Calculated properties

PtNi$_{3}$Al$_{4}$ in R3; WC (remark: doubtful: it includes the strain energy of another functional's geometry); formation energy per atom: -0.73 eV/atom
dicopper telluride in Cmcm; r²SCAN; mass density: 6.812 g/cm³; avg. NN distance r$_{NN}$: 2.492 Å; a: 4.183 Å; cell length b: 8.071 Å; lattice parameter c: 7.356 Å; avg. NN distance at the Te site (5 neighbors): 2.522 Å [lab value: Cu2Te (phase not stated): density 7.27 g/cm³]
NbMo in Cmmm; PBE; average volume per atom: 16.8 Å³ per atom
Al$_{3}$P$_{2}$As in P3m1; SevenNet-l3i5 (machine-learned potential); formation energy per atom: -0.60 eV/atom
TiMo in Cmmm; MACE-MPA-0 (machine-learned potential); formation energy per atom: -0.10 eV/atom
ordered HfGe$_{0.5}$Sn$_{0.5}$ in R3m; PBEsol; formation energy per atom: -0.27 eV/atom
hexagonal close-packed elemental tin, at 3 GPa; PBE; a: 3.352 Å; lattice parameter c: 5.376 Å; mass density: 7.535 g/cm³; avg. NN distance r$_{NN}$: 3.312 Å; shortest Sn–neighbor distance in the first coordination shell: 3.312 Å; longest Sn–X distance (X = first-shell neighbor): 3.352 Å [lab value: Sn (I41/amd) at ambient pressure: density 7.2984 g/cm³ (293 K)]
Gd$_{2}$SiWO$_{8}$ in I$\bar{4}$, at 8 GPa; PBEsol; (V − V$_{0}$)/V$_{0}$: -4.539 %
Ti$_{2}$W$_{5}$ in Fmmm, +1% uniaxial strain along [100]; EAM (force field); average volume per atom: 16.4 Å³ per atom
Sn$_{2}$SiTe$_{4}$Se$_{2}$, 2D form; PBEsol; calculated band gap E$_{g}$: 0.00 eV
CuCdSn$_{2}$O$_{6}$ in R3; PBEsol (remark: doubtful: the run may have ended in a false, metastable or unconverged electronic or spin state); mean density of states in a window of roughly ±0.2 eV centred on E$_{F}$: 0.638 states/eV per atom; maximum site-projected spin moment: 0.000 μ_B
ordered Mg$_{0.5}$Zn$_{0.5}$O in P$\bar{4}$m2, at 8 GPa; GW (G0W0 from PBE); calculated band gap E$_{g}$: 3.96 eV [lab value: Mg0.5Zn0.5O (alloy, P63mc): band gap 4.5 eV (film)]